In experiments on HfTiO4 (orthorhombic alpha-PbO2 type, disordered, Pbcn), the formation enthalpy is -2034 kJ/mol, or -3.513 eV/atom (powder, 298 K, oxide-melt solution calorimetry with tabulated oxide enthalpies). At the r2SCAN+U level, HfTiO$_{4}$ (hafnium titanium oxide) (P2/c, monoclinic) (no spin) shows an E$_{form}$ of -3.58 eV per atom.
At the DFT (r2SCAN) level, Ba$_{2}$ThS$_{4}$ (barium thorium sulfide) (Cc, monoclinic) (no spin) shows an E$_{form}$ of -2.37 eV per atom.
At the rev-vdW-DF2 level, arsenopyrite-type FeSbS shows an E$_{form}$ of -0.43 eV per atom.
According to DFT (r2SCAN), Cu4HgZnSi2S8 (P-42m) has an E$_{form}$ of -0.58 eV per atom.
At the DFT (r2SCAN) level, intermetallic Ca$_{3}$YNi$_{8}$ (R3m, rhombohedral) shows an E$_{form}$ of -0.18 eV per atom.
According to r2SCAN+rVV10, Sc$_{4}$GeSe$_{3}$ (I4/mmm, tetragonal) has an E$_{form}$ of -1.69 eV per atom.
At the DFT (r2SCAN) level, Zr$_{5}$NiSb$_{3}$ (zirconium nickel antimonide) (P6$_{3}$/mcm, hexagonal) shows an E$_{form}$ of -0.79 eV per atom.
In the lab, BN (F-43m) shows a formation enthalpy of -266.9 kJ/mol (powder, 298.15 K, fluorine bomb calorimetry). According to hybrid DFT (HSE06), BN (F-43m) has an E$_{form}$ of -1.29 eV per atom.
At the DFT (r2SCAN) level, Al32O (P-43m) (no spin) shows an E$_{form}$ of -0.11 eV per atom.
At the DFT (r2SCAN) level, ScInGaAlO$_{6}$ (Pna2$_{1}$, orthorhombic) (no spin) shows an E$_{form}$ of -2.73 eV per atom.
According to r2SCAN+rVV10, RuIn3Al8Sb12 (P1) has an E$_{form}$ of -0.12 eV per atom.
At the r2SCAN+rVV10 level, Dy2InTe (R-3m) shows an E$_{form}$ of -1.04 eV per atom.